Calculated properties

formula & symmetry & case & method & remark & volume [Å³ per atom] & measured \\
\hline
Y3P2 & R-3m & - & OFR2 & - & 26 & - \\
WCl$_{3}$Br & C2/m, no. 12 & at p = 0.5 GPa & rev-vdW-DF2 & - & 24 & - \\
RhNi$_{7}$ & Fm$\bar{3}$m, no. 225 & (001)-plane biaxial strain: -1.6% & PBEsol & - & 11 & - \\
CuSe & I4/m, no. 87 & - & LDA & - & 19 & CuSe (P63/mmc): volume = 19.31 Å³/atom (diffraction) \\
MnIrO4 & P2/m & - & r2SCAN+rVV10 & doubtful & 11 & - \\
C4H7BrINTe2 & Cc & at 9 GPa & r2SCAN+D4 & - & 12 & - \\
Li2HfZr3N6 & Cm & - & PBEsol & - & 12 & - \\
CsSnSb & P6$_{3}$mc, no. 186 & - & MACE-MPA-0 (machine-learned potential) & - & 42 & - \\
KNbO$_{3}$ & P4mm, no. 99 & - & vdW-DF2 & - & 14 & volume = 12.98 Å³/atom (diffraction) \\
C3H5AuClN & P21/m & - & HSE06+D3 & - & 13 & - \\
Cu2ZnSiS4 & Ama2 & - & r2SCAN & - & 18 & Cu2ZnSiS4 (Pmn21): volume = 18.26 Å³/atom (296 K, diffraction) \\
Mo8Pd & I4/mmm & - & HSE06 & - & 15 & - \\